Calculated properties

Crystal & Symmetry & experiment & Functional & Result \\
\hline
GeSiC2 & P3m1, #156 & - & DFT-PBE & theoretical density 4.569 g cm⁻³; mean NN distance 1.925 Å; unit-cell parameter a 3.172 Å; c-axis length 10.40 Å; ⟨d⟩ from the Ge site to its 4 NNs 1.969 Å \\
NiFe & Pm-3m, #221 & NiFe (tetrataenite, P4/mmm): density = 8.275 g/cm³ (calculated from cell) & DFT-PBEsol & theoretical density 8.599 g cm⁻³; mean NN distance 2.431 Å; unit-cell parameter a 2.807 Å; ⟨d⟩ from the Fe site to its 8 NNs 2.431 Å \\
SrIn & Pm-3m, #221 & - & DFT-r2SCAN & theoretical density 5.016 g cm⁻³; unit-cell parameter a 4.062 Å \\
TaN (tantalum(III) nitride) & P6_3/mmc, #194 & a = 3.048, c = 4.918 Å (diffraction); TaN (hexagonal, P-62m): density = 14.1 g/cm³ (directly measured, not X-ray density) & DFT-PBEsol & theoretical density 15.28 g cm⁻³; mean NN distance 2.220 Å; unit-cell parameter a 2.889 Å; c-axis length 5.860 Å; ⟨d⟩ from the Ta site to its 6 NNs 2.220 Å \\
Ca2Sb & I4/mmm, #139 & a = 4.67 Å (X-ray diffraction); Ca2Sb (I4mm): density = 3.65 g/cm³ (single crystal) & DFT-PBE & theoretical density 3.497 g cm⁻³; mean NN distance 3.214 Å; unit-cell parameter a 4.784 Å; c-axis length 16.76 Å; ⟨d⟩ from the Sb site to its 9 NNs 3.351 Å \\
Co2ZrSi6 & P-3m1, #164 & - & DFT-PBE & theoretical density 4.729 g cm⁻³; mean NN distance 2.342 Å; unit-cell parameter a 3.690 Å; c-axis length 11.24 Å; ⟨d⟩ from the Zr site to its 8 NNs 2.825 Å \\
In2Au2O3Se3 & C2 & - & DFT-PBEsol & theoretical density 8.171 g cm⁻³; mean NN distance 2.185 Å; unit-cell parameter a 13.49 Å; lattice constant b 4.026 Å; c-axis length 8.636 Å; β (conventional cell) 128.1 deg \\
Hg3PO4I & P2_13, #198 & - & DFT-PBEsol & theoretical density 8.807 g cm⁻³; mean NN distance 1.953 Å; unit-cell parameter a 8.533 Å; ⟨d⟩ from the I site to its 3 NNs 2.925 Å \\
CuZr & Cmcm, #63 & CuZr (amorphous): density = 7.3 g/cm³ & DFT-PBEsol & theoretical density 7.599 g cm⁻³; mean NN distance 2.615 Å; unit-cell parameter a 3.191 Å; lattice constant b 10.39 Å; c-axis length 4.080 Å; minimum Cu–neighbor distance d_min 2.506 Å \\
BN & Fmm2 & BN (cubic, F-43m): density = 3.5 g/cm³ (approximate) & r²SCAN+rVV10 & theoretical density 2.328 g cm⁻³; mean NN distance 1.444 Å; unit-cell parameter a 2.504 Å; lattice constant b 6.532 Å; c-axis length 4.329 Å; minimum B–neighbor distance d_min 1.444 Å \\
LaPd2Ge2 & I4/mmm & a = 4.338, c = 10.063 Å (CeAl2Ga2 type) & DFT-PBEsol & theoretical density 8.715 g cm⁻³; mean NN distance 2.665 Å; unit-cell parameter a 4.337 Å; c-axis length 10.07 Å; ⟨d⟩ from the Pd site to its 4 NNs 2.514 Å \\
HfNb2O6 & C222 & - & DFT-PBE & theoretical density 3.550 g cm⁻³; mean NN distance 1.916 Å; unit-cell parameter a 5.786 Å; lattice constant b 10.68 Å; c-axis length 6.971 Å; ⟨d⟩ from the Nb site to its 4 NNs 1.910 Å \\